Crystal & Symmetry & Case & Method & Remark & Result & measured \\
\hline
tetragonal ScBa2TaO6 & P4/mmm, #123 & - & r2SCAN & doubtful: it includes the strain energy of another functional's geometry & formation enthalpy -3.5 eV/atom & - \\
B2 TiPt & - & - & r2SCAN & - & average DOS within approximately ±0.2 eV of the Fermi level 1.357 states/eV per atom; Fermi-surface average of v_F 3.971 10⁵ m/s & - \\
trigonal titania & P3_221, #154 & - & PBEsol & - & lowest zone-center optical phonon frequency (negative if imaginary) 16.91 1/cm; average ε_∞ 3.664; zero-frequency electronic refractive index (directional average) 1.914; birefringence Δn (n_e − n_o) 0.036 & TiO2 (phase not stated): refractive index = 2.6 (at 1060 nm, 298 K), size of the birefringence = 0.287 (single crystal); TiO2 (rutile, P42/mnm): electronic permittivity = 7.3 (square of refractive index) \\
ScAlO3 perovskite & Pnma & +1.5% uniaxial strain along [001] & MACE-MPA-0 (machine-learned potential) & - & volume 10 Å³ per atom & unstrained ScAlO3 (Pnma): volume = 9.30 Å³/atom (283 K, diffraction) \\
rhombohedral aluminium phosphide & R-3m, #166 & at 12 GPa & MACE-MPA-0 (machine-learned potential) & - & volume 19 Å³ per atom & - \\
trigonal Sn4TiS2Se8 & P3m1, #156 & - & rev-vdW-DF2 & - & volume 25 Å³ per atom & - \\
rhombohedral In4AlSb2As3 & R3m, #160 & - & rVV10 & - & calculated band gap E_g 0.0 eV & - \\
orthorhombic hafnia & Pca2_1, #29 & - & PBE & - & volume 11 Å³ per atom & HfO2 (P21/c): volume = 11.53 Å³/atom (diffraction) \\
rock-salt chromium mononitride & Fm-3m, #225 & - & r2SCAN & not the ground state; doubtful & volume 9 Å³ per atom & volume = 8.92 Å³/atom (diffraction) \\
orthorhombic InGa2N3 & Imm2, #44 & - & HSE06@PBE & - & calculated smallest valence-to-conduction band gap at the same k-point 1.616 eV & - \\
tetragonal WMoGeSi3 & P4mm, #99 & (001)-plane biaxial strain: +2% & r2SCAN & - & volume 14 Å³ per atom & - \\
hexagonal WReS4 & P-6m2, #187 & - & rev-vdW-DF2 & - & formation enthalpy -0.7 eV/atom & - \\
ZrGeSi2O8 & P2/m & +2% biaxial strain in the (100) plane & PBE & - & calculated band gap E_g 1.6 eV & - \\
2H-tungsten diselenide & - & (0001)-plane biaxial strain: +1.5% & GFN1-xTB (tight binding) & - & CBM effective mass 0.67 m₀ & - \\
monoclinic Pb3ZrTi2O9 & Cm, #8 & - & WC & - & calculated band gap E_g 2.1 eV & - \\
hexagonal HfCoB & P-62m, #189 & - & optB88-vdW & - & average DOS within approximately ±0.2 eV of the Fermi level 0.378 states/eV per atom & - \\